Simulation summary

At the AM05 level, CdCNi3 (Pm-3m) (on the lattice of MgCNi3) shows a near-Fermi-level density of states (DOS, window half-width ≈ 0.2 eV) of 0.799 states/eV per atom and a maximum local spin moment of 0.000 Bohr magnetons.

In experiments on Sr2ZnN2 (I4/mmm), the volume is 19.24 Å³/atom (diffraction). At the PW91 level, Sr2ZnN2 (I4/mmm) shows a volume per atom of 19.2 Å^3/atom.

When TaC (Fm-3m) is measured, the volume is 11.04 Å³/atom (diffraction). At the SCAN level, rock-salt TaC (Fm-3m) shows a volume per atom of 11.0 Å^3/atom.

At the PBEsol level, NaAsCO (R3m) shows a reciprocal of the direction-averaged inverse hole effective mass of 1.433 m_0.

According to PBE, calcite CaCO3 (R-3c) has an effective mass of electrons of 1.81 m_0.

At the GLLB-SC level, CaSnN2 (R-3m) shows a reciprocal of the direction-averaged inverse hole effective mass of 0.921 m_0.

At the PET-OMat-S+D3(BJ) (machine-learned potential) level, 2H-SnS2 (P-3m1) (at 1.5 GPa) shows a volume per atom of 21.6 Å^3/atom.

According to LDA, HfPdPb (F-43m) has a single-crystal elastic constant C44 of 64.58 GPa, a VRH Poisson's ratio of 0.318, a longitudinal wave speed cL in a polycrystal of 4.040 km s⁻¹, a speed of sound (shear waves, polycrystal) of 2.086 km s⁻¹ and a Debye temperature derived from elastic moduli of 252.6 K.

When BN (cubic, F-43m) at ambient pressure is measured, the shear modulus is 409 GPa (isotropic average). When BN (phase not stated) at ambient pressure is measured, the Young's modulus is 83 GPa (ceramic, hot pressed, about 5% porosity). According to rev-vdW-DF2, boron nitride (BN) (P-6m2) (at 1.5 GPa) has an isotropic shear modulus μ (Hill approximation) of 101.6 GPa, a Hill Young's modulus EH of 249.3 GPa, a single-crystal elastic constant C11 of 919.5 GPa, a single-crystal elastic constant C12 of 212.6 GPa and a single-crystal elastic constant C13 of 0.94 GPa.

According to PET-MAD-S 1.6 (machine-learned potential), HfNbSi (P3m1) has an E_form of -0.19 eV per atom.

At the CHGNet 0.3.0 (machine-learned potential) level, L12 PdCu3 (Pm-3m) (-0.8% biaxial strain in the (001) plane) shows an E(ε) − E(0) of 0.418 meV atom⁻¹ and a half-trace of the in-plane stress tensor (compression negative) of -0.672 GPa.

At the PBEsol level, MgAg2In (Fm-3m) shows a length of lattice vector a of 6.641 angstrom, a density of 8.049 g/cm3 and an average nearest-neighbour interatomic distance of 2.875 angstrom.

According to LDA, TaMoN2 (P-6m2) has a volume per atom of 10.1 Å^3/atom.

According to r²SCAN, B2 ScAg (Pm-3m) (+2% uniaxial strain along [001]) (remark: without LO-TO splitting) has an ω_max(Γ) of 163 cm-1.

According to LDA (VWN), AuCu3-type ScGa3 has a near-Fermi-level density of states (DOS, window half-width ≈ 0.2 eV) of 0.432 states/eV per atom.

According to PBE, NiCuAl3 (P3m1) has a calculated Eg of 0.00 eV.